[rVV10] C18H12N4 (P-1): V/N = 10.5 Å³/atom; vs measured: volume 11.19 Å³/atom (295 K, diffraction)
[LDA] C14H8S2 (P21/c) (remark: doubtful): directional harmonic mean hole mass ⟨1/m_h*⟩⁻¹ = 6.402 m₀